Simulation summary

Compound	Space group	System	Theory	Remark	Result	measured
VTaO5	P2/m	pressure: 5 GPa	GGA-PBEsol	-	volume 11.8 Å^3/atom	VTaO5 (Pnma) at ambient pressure: volume 16.19 Å³/atom (diffraction)
Al2CO	F-43m	-	r²SCAN	doubtful: it includes the strain energy of another functional's geometry	formation energy -1.28 eV atom⁻¹	-
Zr2Hf2CN3	P-6m2	-	GGA-PBEsol	-	crystal density 9.974 g/cm³; mean nearest-neighbor separation 2.277 angstrom; a 3.192 angstrom; lattice parameter c 11.20 angstrom; Zr-site bond length averaged over the 6 nearest neighbours 2.356 angstrom	-
SnCuIn2	Fm-3m	-	GGA-PBEsol	-	formation energy 0.24 eV atom⁻¹	-
CuPt-ordered GaAlAs2	-	-	RPBE	-	volume 24.6 Å^3/atom	-
Zn2MgO3	Cmc21	under biaxial strain of +3% in the (001) plane	GGA-PBEsol	-	energy difference ΔE with respect to the unstrained lattice 12.23 meV/atom; average in-plane normal stress (+ tensile, − compressive) 5.276 GPa	-
In4Te2SeS	-	2D slab, -1.5% uniaxial strain along the shortest lattice vector	HSE06@PBE	-	computed energy band gap 1.53 eV	-
Mo4S5Se3	P3m1	+1% biaxial strain in the (0001) plane	PET-MAD-S 1.6+D3(BJ) (machine-learned potential)	-	energy difference ΔE with respect to the unstrained lattice 2.774 meV/atom; average in-plane normal stress (+ tensile, − compressive) 2.276 GPa	-
Nb2HfCN2	P-3m1	-	GGA-PBEsol	-	ρ × λ parallel to the c axis 8.324 10⁻¹⁶ Ω m²	-
cadmoselite (CdSe)	-	uniaxially strained by +1% along [0001]	Stillinger-Weber (force field)	-	volume 27.8 Å^3/atom	unstrained CdSe (P63mc): volume 28.05 Å³/atom (diffraction)
beta-Si3N4	P63/m	pressure: 8 GPa	GGA-PBE	-	computed direct gap Eg,dir 4.561 eV	Si3N4 (c (cubic), Fd-3m) at ambient pressure: band gap 4.8 eV
Li2IBr	P4/mmm	-	RPBE	-	volume 25.8 Å^3/atom	-